Simulation summary

| Compound | Space group | System | Functional | Remark | Result | measured |
|---|---|---|---|---|---|---|
| rock-salt scandium monosulfide | Fm-3m | - | rev-vdW-DF2 | - | average volume per atom 17.5 Å^3/atom | volume = 17.23 Å³/atom (diffraction) |
| Ga4Al2AsP5 | Cm | - | DFT-PBEsol | - | hole conductivity effective mass (directional harmonic mean) 0.300 m_e; shear modulus (VRH average) 47.66 GPa; Hill-averaged Young's modulus 119.9 GPa; highest Γ-point phonon frequency of the simulation cell 437.7 1/cm; excess enthalpy over a mechanical mixture of Cmc21 Ga2AlP3 and Cmc21 Ga2AlAs3 5.447 meV per atom; ν (Hill average) 0.258 | - |
| Ag5YBa2S6 | C2/m | - | DFT-PBEsol | without LO-TO splitting | top zone-centre optical mode 329 1/cm | - |
| silver zinc tin sulfide (Ag2ZnSnS4) | I-42m | - | DFT-PBEsol | doubtful: the gap is so narrow that the bands may be crossed or inverted | theoretical energy gap 0.12 eV | - |
| Al5AgTi | P4/mmm | - | DFT-r2SCAN | - | formation energy per atom -0.13 eV/atom | - |
| La3MgO | Pm-3m | - | DFT-PBEsol | - | shear modulus (VRH average) 34.24 GPa; Hill-averaged Young's modulus 86.57 GPa; c11 110.3 GPa; c12 36.66 GPa; c44 32.61 GPa; unscreened plasma energy averaged over polarisation directions 4.632 eV | - |
| SrPtGa | P-6m2 | - | DFT-PBEsol | without LO-TO splitting | top zone-centre optical mode 212 1/cm | - |
| Co2FeAl | Fm-3m | +0.75% uniaxial strain along [111] | SevenNet-0 (machine-learned potential) | - | lowest zone-center optical phonon frequency (negative if imaginary) 178.0 1/cm | - |